Calculated properties

DFT-r2SCAN gives Sr2BiFeSb2O12 (space group P312) a largest atomic magnetic moment of 2.33 μB, a μ<sub>0M</sub> of 0.00 T and an energy by which FM order is favored over the best competing order of -6 meV per magnetic atom.

DFT-r2SCAN gives Zr<sub>2</sub>HfInRb<sub>4</sub>SbO<sub>12</sub> (space group No. 156) a mass density of 6.22 g/cm3 and an E<sub>hull</sub> (compound itself excluded from the hull) of 10 meV per atom.

DFT-r2SCAN predicts that Nb<sub>2</sub>O<sub>3</sub>(10-11) surface (space group No. 148) has an IP of 4.57 eV.

r2SCAN+D4 predicts that HfTh<sub>2</sub>Te<sub>6</sub> (space group No. 148) has a bulk modulus B of 21 GPa.

DFT-HSE06 predicts that NbNaO<sub>2</sub> (space group No. 194) has a calculated smallest direct band-gap energy E<sub>g</sub>,dir of 2.41 eV and a calculated electronic band gap E<sub>g</sub> with SOC included of 2.26 eV.

r2SCAN+U gives MoTeO<sub>6</sub> (space group No. 2) a magnetic moment per atom of 0.00 μ_B/atom.

DFT-r2SCAN predicts that V<sub>O</sub><sup>×</sup> in scheelite ZrGeO<sub>4</sub> has a total magnetic moment difference (cell with one vacancy minus perfect cell) of 0.00 μB.

DFT-r2SCAN predicts that Ta<sub>4</sub>GeC<sub>2</sub>Sb<sub>2</sub> (space group No. 187) has an E<sub>f</sub> of -0.42 eV/atom.

DFT-r2SCAN predicts that ZrSc<sub>2</sub>Ge<sub>3</sub>(301) surface (space group No. 63) has a WF of 4.11 eV.

DFT-r2SCAN gives Hf(CN2)2 (space group Pbcn) a shear elastic modulus of 20 GPa and a Young's modulus (Y) of 54 GPa.

DFT-r2SCAN gives Ta<sub>3</sub>Zr<sub>3</sub>Al<sub>4</sub>N<sub>12</sub> (space group No. 166) an atomic volume of 11.3 A^3/atom.

DFT-r2SCAN gives the (111) surface of KBaRhMoO6 (space group F-43m) (remark: may be polar) a surface energy per unit area of 1.28 J m⁻².

r2SCAN+U gives Co<sub>2</sub>LaNaO<sub>5</sub> (space group No. 11) (no spin) an atomic volume of 11.2 A^3/atom.

DFT-HSE06 predicts that Ba<sub>5</sub>Rb<sub>2</sub>F<sub>12</sub> (space group No. 166) has a calculated smallest direct band-gap energy E<sub>g</sub>,dir of 7.28 eV.

DFT-r2SCAN gives RbNb2O4 (space group Amm2) a mass density of 5.93 g/cm3, an E<sub>hull</sub> (compound itself excluded from the hull) of 16 meV per atom, an energy of cohesion of 6.14 eV/atom and a density of states at the Fermi energy of 0.21 per eV per atom.

DFT-r2SCAN predicts that SnAl<sub>7</sub>Cu<sub>24</sub> (space group No. 139) has an E<sub>f</sub> of -0.16 eV/atom.

r2SCAN+rVV10 gives SnIr<sub>2</sub>ZrSb<sub>2</sub> (space group No. 115) a bulk modulus B of 150 GPa.

DFT-HSE06 predicts that MoBeO<sub>4</sub> (space group No. 82) has a calculated smallest direct band-gap energy E<sub>g</sub>,dir of 5.62 eV and a calculated electronic band gap E<sub>g</sub> with SOC included of 5.62 eV.

DFT-r2SCAN predicts that AlPb<sub>5</sub>KO<sub>12</sub> (space group No. 12) has an E<sub>f</sub> of -1.32 eV/atom.

DFT-r2SCAN predicts that Sn<sub>6</sub>HgIr<sub>5</sub> (space group No. 164) has an atomic volume of 20.5 A^3/atom.

DFT-r2SCAN gives the (211) surface of Ir3CuBe4 (space group Im-3m) a surface energy per unit area of 2.78 J m⁻².

DFT-r2SCAN predicts that TiMn<sub>2</sub>Ge (space group No. 225) has a magnetic moment per atom of 1.20 μ_B/atom.

the study of doping limits (r2SCAN, against HSE06's band edges) predicts that Sb<sub>2</sub>O<sub>5</sub> (space group No. 20) has an n-type Fermi-level pinning position below the conduction band edge of -1.39 eV.

r2SCAN+rVV10 predicts that BeP2 (space group I41/amd) has a magnetic moment per atom of 0.00 μ_B/atom.

r2SCAN+U predicts that Cu<sub>2</sub>Y<sub>2</sub>O<sub>5</sub> (space group No. 62) has a largest atomic magnetic moment of 0.62 μB, a μ<sub>0M</sub> of 0.00 T and an energy by which FM order is favored over the best competing order of -42 meV per magnetic atom.

r2SCAN+rVV10 predicts that Cu<sub>i</sub> in Zn<sub>2</sub>HgTe<sub>3</sub> (space group No. 9) has a ΔV on adding one Cu atom of 18.8 Å^3 and a change in total magnetization of the cell upon insertion of one Cu atom of 0.00 μB.

DFT-r2SCAN predicts that the (010) surface of ScZr3C3O (space group Amm2) has a surface energy per unit area of 1.59 J m⁻².

r2SCAN+rVV10 predicts that CdTe (space group No. 46) has an atomic volume of 39.0 A^3/atom. In experiments on CdTe (F-43m), the volume is 34.01 Å³/atom (diffraction).

r2SCAN+U, at the ground state's structure gives LaC<sub>6</sub>N<sub>9</sub> (space group No. 63) a Ce(III) 5d level depth below E<sub>C</sub> (est.) of 0.49 eV.

DFT-r2SCAN gives Cu2ZnGeO4 (space group C2/m) a bulk modulus B of 154 GPa.

DFT-r2SCAN gives Rh<sub>2</sub>BaGe<sub>2</sub> (space group No. 139) a {001} Wulff area fraction of 19 %.

DFT-r2SCAN gives Ru<sub>2</sub>ThGe<sub>2</sub>(105) surface (space group No. 139) a surface energy per unit area of 1.52 J m⁻².